{"compound": "hexagonal zinc selenide", "method": "HSE06@PBE", "theoretical band gap [eV]": 2.36, "measured": "band gap = 2.8 eV (wurtzite, 0 K, direct)"}
{"compound": "Mg₅Al₃", "space_group": "Amm2", "method": "AM05", "density of states within about 0.4 eV of the Fermi level [states/eV per atom]": 0.420}
{"compound": "CaAuAs", "space_group": "F4̄3m", "method": "WC", "density of states within about 0.2 eV of the Fermi level [states/eV per atom]": 0.061}
{"compound": "In2S3", "space_group": "R-3c", "method": "DFT-LDA", "volume [Å³ per atom]": 21.3, "measured": "volume = 21.83 Å³/atom (diffraction)"}
{"compound": "rock-salt YS", "space_group": "Fm-3m", "system": "at 0.5 GPa", "method": "PET-OMAD-S (machine-learned potential)", "bulk modulus [GPa]": 99, "measured": "YS (Fm-3m) at ambient pressure: bulk modulus = 96.95 GPa (single crystal, from ultrasonic single-crystal elastic constants)"}
{"compound": "half-Heusler lithium zinc arsenide", "system": "under 12 GPa", "method": "GW (G0W0@PBE)", "theoretical smallest direct gap [eV]": 2.315, "measured": "LiZnAs (F-43m) at ambient pressure: band gap = 1.5 eV (direct)"}
{"compound": "B₂PSb", "space_group": "R3m", "method": "DFT (PBEsol)", "bulk modulus [GPa]": 129}
{"compound": "LiF", "space_group": "Fm-3m", "system": "-0.5% biaxial strain in the (111) plane", "method": "PBE0@PBE", "theoretical band gap [eV]": 12.36, "measured": "unstrained LiF (Fm-3m): band gap = 14.0 eV"}
{"compound": "RuO2", "space_group": "P42/mnm", "system": "+1.5% biaxial strain in the (001) plane", "method": "DFT (PBEsol)", "density of states within about 0.2 eV of the Fermi level [states/eV per atom]": 0.622, "Drude plasma energy (mean over directions) [eV]": 3.618, "Drude plasma energy (in the basal plane) [eV]": 3.625, "Drude plasma energy (along c) [eV]": 3.605, "resistivity times mean free path, ρλ (mean over directions) [10⁻¹⁶ Ω m²]": 11.55, "resistivity times mean free path, ρλ (in the basal plane) [10⁻¹⁶ Ω m²]": 11.72, "measured": "unstrained RuO2 (P42/mnm): plasma energy = 5.22 eV (Drude term of Drude-Lorentz fit, bulk), plasma energy = 3.16 eV (in the basal plane, reflectivity)"}
{"compound": "hcp Y", "space_group": "P63/mmc", "system": "+1.5% biaxial strain in the (0001) plane", "method": "r2SCAN meta-GGA", "resistivity times mean free path, ρλ (in the basal plane) [10⁻¹⁶ Ω m²]": 17.07, "resistivity times mean free path, ρλ (along c) [10⁻¹⁶ Ω m²]": 6.402, "energy relative to the unstrained cell [meV/atom]": 4.164, "mean in-plane stress, positive in tension [GPa]": 1.369}
{"compound": "NiAs-type PtSn", "system": "under 6 GPa", "method": "PET-OMAD-S (machine-learned potential)", "bulk modulus [GPa]": 169}
{"compound": "YTaS₄", "space_group": "P2/c", "method": "DFT (PBEsol)", "density [g/cm³]": 5.231, "mean distance to the nearest neighbour [Å]": 2.436, "lattice constant a [Å]": 6.178, "lattice constant b [Å]": 6.538, "lattice constant c [Å]": 6.443, "β of the conventional cell [°]": 103.8}